Within DFT (PBE), SnSi5C6 (P3m1) (-1.5% biaxial strain in the (0001) plane) is found to have a volume of 11.1 Å³ per atom.
Within DFT (PBEsol), Zr4TiN5 (zirconium titanium nitride) (R-3m, No. 166) is found to have a volume of 11.3 Å³ per atom.
Within DFT (PBEsol), InGaAl2O6 (Cm) (+0.75% biaxial strain in the (010) plane) is found to have a mean electron mass of 0.29 electron masses.
La2AsF2Cl (P4mm) was studied in r2SCAN meta-GGA, where its mean electron mass equals 0.32 electron masses.
Within rVV10, PdSeS (P2_1/c, No. 14) (ε_[001] = -1%, uniaxial) is found to have a longest distance from S to its first shell of neighbours of 2.421 Å and a mean transverse strain of 0.194 %.
HfSSe (R3m, No. 160) (ε_[1-100] = +1.2%, uniaxial) was studied in r2SCAN+D3(BJ), where its lattice constant a equals 3.609 Å, its lattice constant c equals 19.03 Å, its density equals 6.773 g/cm³, its mean distance to the nearest neighbour equals 2.597 Å, its shortest distance from Hf to its first shell of neighbours equals 2.553 Å and its longest distance from Hf to its first shell of neighbours equals 2.695 Å.
Within DFT (PBEsol), LiAuIn2Se4 (lithium gold indium selenide) (I-4, No. 82) (with the lattice vectors of LiAgIn2Se4) is found to have a computed smallest direct gap of 0.290 eV.
the Ag-Zn-In compound Ag6ZnIn (P4/mmm, No. 123) was studied in DFT (PBE), where its lattice constant a equals 4.174 Å, its lattice constant c equals 8.283 Å, its density equals 9.523 g/cm³, its mean distance to the nearest neighbour equals 2.896 Å, its shortest distance from In to its first shell of neighbours equals 2.951 Å and its longest distance from In to its first shell of neighbours equals 3.004 Å.
YScB2O6 (R-3, No. 148) ((0001) biaxial strain, ε = +2%) was studied in DFT (PBE), where its lattice constant a equals 4.991 Å, its lattice constant c equals 15.71 Å, its density equals 3.696 g/cm³, its mean distance to the nearest neighbour equals 1.563 Å, its shortest distance from Sc to its first shell of neighbours equals 2.153 Å and its longest distance from Sc to its first shell of neighbours equals 2.153 Å.
Within DFT (PBEsol), PtPdSi (I-4m2) is found to have a bulk modulus of 207 GPa.
tellurium (Pm-3m, No. 221) (under 4 GPa) was studied in DFT (PBEsol), where its volume equals 29.3 Å³ per atom. In experiments on Te (P3121) at ambient pressure, the volume is 34.00 Å³/atom (diffraction).
Within MACE-MPA-0 (machine-learned potential), stishovite (silicon(IV) oxide) (P4_2/mnm, No. 136) is found to have an energy relative to the P41212 structure of 205.8 meV/atom.
Al2PSb (R3m, No. 160) (+1.6% (0001) biaxial strain, out-of-plane dimension fixed) was studied in PET-MAD-S 1.6 (machine-learned potential), where its energy relative to the unstrained cell equals 5.713 meV/atom and its mean in-plane stress, positive in tension equals 2.224 GPa.
Within DFT (PBEsol), WMoSi4 (tungsten molybdenum silicide) (Cmme, No. 67) ((010) biaxial strain, ε = -1%) is found to have a lattice constant a of 4.482 Å, a lattice constant b of 7.859 Å, a lattice constant c of 8.962 Å, a density of 8.252 g/cm³, a mean distance to the nearest neighbour of 2.586 Å and a shortest distance from W to its first shell of neighbours of 2.592 Å.
beta-Fe2PO5 (I4_1/amd, No. 141) (ε_[001] = +0.8%, uniaxial) was studied in r2SCAN meta-GGA, where its lattice constant a equals 5.330 Å, its lattice constant c equals 12.59 Å, its density equals 4.137 g/cm³, its mean distance to the nearest neighbour equals 1.728 Å, its shortest distance from P to its first shell of neighbours equals 1.529 Å and its longest distance from P to its first shell of neighbours equals 1.529 Å. When unstrained Fe2PO5 (α, Pnma) is measured, the density is 4.039 g/cm³ (single crystal). When unstrained Fe2PO5 (I41/amd) is measured, a = 5.342, c = 12.485 Å (17 K, diffraction).
A 2D sheet of moly disulfide was studied in DFT-LDA, where its electron affinity equals 4.29 eV.
In2GaPAs2 (Cm, No. 8) ((001) biaxial strain, ε = +2%) was studied in SevenNet-l3i5 (machine-learned potential) (remark: without LO-TO splitting), where its top optical phonon equals 318 cm⁻¹.
Within rev-vdW-DF2, B2NAs (C2/m, No. 12) is found to have a mean distance from the As site to its 3 nearest neighbours of 2.143 Å.
Within HSE06@PBE, Mo3WS8 (molybdenum tungsten sulfide) (Pmm2, No. 25) is found to have a computed smallest direct gap of 1.909 eV.
Within DFT (PBE), CuZn3O4 (copper zinc oxide) (Amm2, No. 38) is found to have a density of states within about 0.2 eV of the Fermi level of 0.388 states/eV per atom, a spin polarisation near the Fermi level of -65.66 % and a largest spin moment on one atom of 0.553 μB.
1T-palladium ditelluride (-3% (0001) biaxial strain, out-of-plane dimension fixed) was studied in DFT (PBEsol), where its lowest optical phonon at the zone centre (negative if imaginary) equals 96.35 cm⁻¹.
Li2BiNbO6 (R-3) was studied in DFT (PBEsol), where its computed band gap equals 1.46 eV.
Ge2ZrTiO6 (R3m, No. 160) was studied in DFT-LDA (remark: doubtful: it includes the strain energy of another functional's geometry), where its energy relative to the Pmm2 structure equals -114.1 meV/atom.
Within PET-OMat-S (machine-learned potential), mu-Ta7Fe6 is found to have an energy of formation of -0.17 eV per atom.
Within r2SCAN meta-GGA, TaVCN (Pmm2) is found to have a computed band gap of 0.00 eV.
Within GFN1-xTB (tight binding), AlB3As4 (Imm2, No. 44) (remark: doubtful: it relaxed to a cell whose proportions differ from the given one's by over 8%) is found to have a volume of 17.2 Å³ per atom.
Within DFT (PBE), HfTi4N5 (hafnium titanium nitride) (Immm, No. 71) (under 4 GPa) is found to have a lattice constant a of 3.038 Å, a lattice constant b of 4.301 Å, a lattice constant c of 15.20 Å, a density of 7.356 g/cm³, a mean distance to the nearest neighbour of 2.122 Å and a shortest distance from Hf to its first shell of neighbours of 2.151 Å.
NiZn5O6 (nickel zinc oxide) (P3m1, No. 156) (+2% (0001) biaxial strain, out-of-plane dimension fixed) was studied in DFT (PBEsol), where its density of states within about 0.4 eV of the Fermi level equals 0.176 states/eV per atom, its spin polarisation near the Fermi level equals -76.59 %, its largest spin moment on one atom equals 1.537 μB, its energy relative to the unstrained cell equals 8.445 meV/atom and its mean in-plane stress, positive in tension equals 5.932 GPa.
Ca3O2Se (P-3m1, No. 164) was studied in DFT (PBEsol), where its elastic Debye temperature equals 483.2 K.
Au4CuIn2Sn (Pmm2) (at 16 GPa) was studied in r2SCAN meta-GGA, where its lattice constant a equals 3.085 Å, its lattice constant b equals 4.365 Å, its lattice constant c equals 10.34 Å, its density equals 14.31 g/cm³, its mean distance to the nearest neighbour equals 2.682 Å and its shortest distance from In to its first shell of neighbours equals 2.562 Å.
A 2D sheet of CdGeCl6 was studied in HSE06+D3(BJ), where its computed band gap equals 3.92 eV.
fluorite-type cobalt disilicide (under 12 GPa) was studied in SCAN, where its volume equals 11.8 Å³ per atom. Measurements on CoSi2 (Fm-3m) at ambient pressure find a volume of 12.87 Å³/atom (diffraction).